beta-Mg₂V₂O₇, (001)-plane biaxial strain: -3%
functional: M06-SX
computed band gap: 5.44 eV

LuHfNO2 (Imma), at 2.5 GPa
functional: HSE06@PBE
computed band gap: 1.88 eV

TiTa5Ge3 (R3)
functional: SG4
computed band gap: 0.00 eV

triclinic PbSnGePAs (P1)
functional: DFT (r2SCAN)
computed band gap: 0.00 eV

zircon-type ScVO₄ (I4₁/amd), (001)-plane biaxial strain: +1%
functional: AM05
computed band gap: 2.66 eV
observed: unstrained ScVO4 (I41/amd): optical gap 3.49 eV (77 K, lowest band of the luminescence excitation spectrum)

Sr2Mg2ZnGa3Si4 (Cm)
functional: hybrid DFT (HSE06)
computed band gap: 0.00 eV

monoclinic Ba₂Au₂Te₂Se (C2/m)
functional: DFT (r2SCAN)
computed band gap: 1.02 eV

triclinic ordered Hf₀.₅Ti₀.₅NbSeTe₃ (P1)
functional: r²SCAN+D3(BJ)-ATM
computed band gap: 0.00 eV

scheelite-type YVO₄, -4.5% strain along [001], no Poisson relaxation
functional: hybrid DFT (HSE06)
computed band gap: 4.49 eV
observed: YVO4 (I41/amd): optical gap 3.78 eV (at an unstated temperature, by optical absorption, on a single crystal)

monoclinic C₁₂H₁₄N₂O₂Se₄ (P2₁/c)
functional: DFT (LDA)
computed band gap: 1.00 eV

monoclinic ordered Sn₀.₅Ge₀.₅Se (Pm), uniaxial [010] strain of -1.5%
functional: HSE06@PBE
computed band gap: 0.97 eV

BeCd2Se2Te (P3m1), on the lattice of BeZn2Se2Te
functional: DFT-PBEsol
computed band gap: 1.35 eV

rhombohedral CoAgRu₅ (R3m)
functional: DFT-PBEsol
computed band gap: 0.00 eV

2H-PbI₂
functional: HSE06@PBE
computed band gap: 2.86 eV
observed: band gap 2.53 eV (low temperature, exciton energy plus binding energy, exciton spectroscopy)

Ge₂Bi₂Se₅, sheet, both in-plane lattice constants changed by +0.5%
functional: DFT (LDA)
computed band gap: 0.48 eV

orthorhombic ScB₃N₄ (Imm2)
functional: r²SCAN+D3(BJ)
computed band gap: 0.00 eV

orthorhombic C₂HgN₂Te₂ (Cmce)
functional: HSE06+D3(BJ)
computed band gap: 0.00 eV

MnNiCd6 (I4/mmm), at 12 GPa
functional: PBEsol+DMFT
computed band gap: 0.00 eV

cubic ZrMnIrGe (F4̄3m)
functional: DFT (LDA)
computed band gap: 0.30 eV

orthorhombic CsSr₂BiO₅ (Immm)
functional: GW (G₀W₀@r²SCAN)
computed band gap: 3.19 eV

tetragonal Ca₄Bi₂O (I4/mmm)
functional: hybrid DFT (HSE06)
computed band gap: 1.48 eV

triclinic NaSeO₄ (P1̄)
functional: WC
computed band gap: 3.33 eV

AlSe, sheet, both in-plane lattice constants changed by -2%
functional: HSE06@PBE
computed band gap: 2.79 eV

A7 P (R3̄m), uniaxial [11̄00] strain of +1%
functional: HSE06+D3(BJ)
computed band gap: 0.00 eV
observed: unstrained P (orthorhombic black phosphorus (A17), Cmce): band gap 0.35 eV

Ga2Al3AsSb4 (Cm), +2% uniaxial strain along [010], other dimensions held
functional: mBJ
computed band gap: 1.04 eV

monoclinic C₁₀H₄N₄S₄ (P2₁/c), at 6 GPa
functional: HSE06+D3
computed band gap: 2.03 eV
observed: C10H4N4S4 (P21/c) at ambient pressure: optical gap 2.61 eV (powder, diffuse reflectance)

Sr2Mn4PbSi3 (Amm2)
functional: BEEF-vdW
computed band gap: 0.00 eV

rock-salt InAs (Fm3̄m), at 4 GPa
functional: DFT (r2SCAN)
computed band gap: 0.00 eV
observed: InAs (zinc blende, F-43m) at ambient pressure: band gap 0.36 eV

monoclinic BClBrI (P2₁/m), (010)-plane biaxial strain: -0.5%
functional: GW (G₀W₀@HSE06)
computed band gap: 6.58 eV

monoclinic RbCuAg₂Se₂ (C2/m)
functional: GW (G₀W₀@r²SCAN)
computed band gap: 2.55 eV

Na2ZnSiSe4 (I-42m)
functional: hybrid DFT (HSE06)
computed band gap: 2.04 eV

stannite Cu2CdSnS4 (I-42m)
functional: r²SCANh
computed band gap: 1.01 eV
observed: band gap 1.39 eV (tetragonal)